Computed values

Formula; Space group; Case; Method; Remark; Volume [Å³ per atom]; measured
C5H8O3S2; P2_1/c; -; rVV10; -; 11; volume 11.37 Å³/atom (150 K, diffraction)
C6H12S2; P-1; external pressure of 0.5 GPa; HSE06+D3; -; 10; -
Te; Pm-3m; -; HSE03; -; 32; Te (P3121): volume 33.94 Å³/atom (diffraction)
pseudowollastonite-type SrSiO3; -; biaxially strained by -1% in the (010) plane; rigid-ion Morse (force field); -; 15; unstrained SrSiO3 (C2/c): volume 14.87 Å³/atom (293 K, diffraction)
Bi8Te3; R-3m; -; TPSS; -; 35; -
InBi; P4/nmm; biaxially strained by +2.4% in the (110) plane; PET-MAD-S 1.6 (machine-learned potential); doubtful: it relaxed to a cell whose proportions differ from the given one's by over 8%; 33; unstrained InBi (P4/nmm): volume 29.88 Å³/atom (diffraction)
MgCo6As4; P-6m2; -; BEEF-vdW; -; 13; -
Y3TaO7; Cmcm; -; PET-OMAD-S (machine-learned potential); -; 13; Y3TaO7 (C2221): volume 13.17 Å³/atom (diffraction)
SrTa4O11; P6322; at 16 GPa; DFT (r2SCAN); -; 12; SrTa4O11 (P6322) at ambient pressure: volume 13.05 Å³/atom (295 K, diffraction)
TiSnPtSe6; P312; -; DFT (LDA); doubtful: it relaxed to a cell whose proportions differ from the given one's by over 8%; 22; -
Cs2MgCdP2; P-4m2; -; PET-OMat-S (machine-learned potential); -; 31; -
ZnMoF6; P4/mmm; P4/mmm order with 67% unlike pairs; PET-OMat-S (machine-learned potential); -; 17; -
Ti6W5Al; Immm; -1.5% strain applied along the [100] axis; PET-OMat-S (machine-learned potential); -; 16; -
PuAl3; Pm-3m; -; DFT (PBEsol); -; 19; -
Ti5Ir6Cu; Immm; -; DFT (PBEsol); -; 14; -
C14H4S12; P-1; -; rVV10; -; 15; volume 15.67 Å³/atom (292 K, diffraction)
HfTaSi2C4; P3m1; -; LAK; -; 13; -
La2Au6Al; P-3m1; -; DFT (r2SCAN); -; 22; -
beta-TaNO; -; external pressure of 5 GPa; DFT (r2SCAN); -; 10; TaNO (P21/c) at ambient pressure: volume 10.66 Å³/atom (diffraction)
AgCu8; P-31m; -; EAM (force field); -; 13; -
Ta4CoNi; F222; -; EAM (force field); -; 16; -
MgZnSSe; Pm; biaxially strained by +0.8% in the (001) plane; PET-MAD-S 1.6+D3(BJ) (machine-learned potential); -; 23; -
Sn3Pb3S2Te4; Pm; -1% uniaxial strain along [100]; PET-OMat-S (machine-learned potential); -; 32; -
GaAlSb2; Cm; -; MACE-MPA-0 (machine-learned potential); -; 24; -